orthorhombic Au3Sb2 [Ibam] / DFT-HSE06 / calculated band gap: 0.00 eV
triclinic PdPtSe2O6 [P-1], -3% uniaxial strain along [001] / DFT-HSE06 / calculated band gap: 2.45 eV
Sn2Se3Te [R3m] / optB88-vdW / calculated band gap: 0.00 eV
Hf2Ta2SSe7 [P3m1] / optB88-vdW / calculated band gap: 0.00 eV
monoclinic Zr5NbC5 [C2/m], +1.5% uniaxial strain along [001], other dimensions held / DFT-PBEsol / calculated band gap: 0.00 eV
orthorhombic TiVO4 [P212121] / HSEsol (remark: doubtful) / calculated band gap: 2.09 eV
cubic Laves phase UAl2, +3% uniaxial strain along [001], other dimensions held / DFT-PBEsol / calculated band gap: 0.00 eV [lab value: unstrained UAl2 (Fd-3m): band gap = 0 eV (a metal, no gap)]
PtSnSe3 [P-1], P-1 order / DFT-HSE06 / calculated band gap: 0.39 eV
PbBe2ZnSe4 [Pm] / DFT-HSE06 / calculated band gap: 1.09 eV
orthorhombic NiSiS [Pca21], on the lattice of PtSiS / DFT-PBEsol / calculated band gap: 0.18 eV
Ga7AlSe5S3 [P3m1] / HSE06+D3 / calculated band gap: 2.13 eV
triclinic C42H24N16O2 [P-1] / HSE06+D3(BJ) (remark: doubtful: the cell isn't fully relaxed) / calculated band gap: 0.13 eV
rhombohedral Au4In3Sn3Sb2 [R3m], +0.5% biaxial strain in the (0001) plane / r2SCAN+SOC / calculated band gap: 0.00 eV
chalcopyrite CuInTe2, -2.25% uniaxial strain along [001], other dimensions held / DFT-HSE06 / calculated band gap: 1.08 eV [lab value: unstrained CuInTe2 (I-42d): band gap = 1.06 eV]
monoclinic Zr4TiS5 [C2/m] / BLYP / calculated band gap: 0.00 eV
orthorhombic Cu2HgSiSe2Te2 [Aem2] / DFT-HSE06 / calculated band gap: 1.17 eV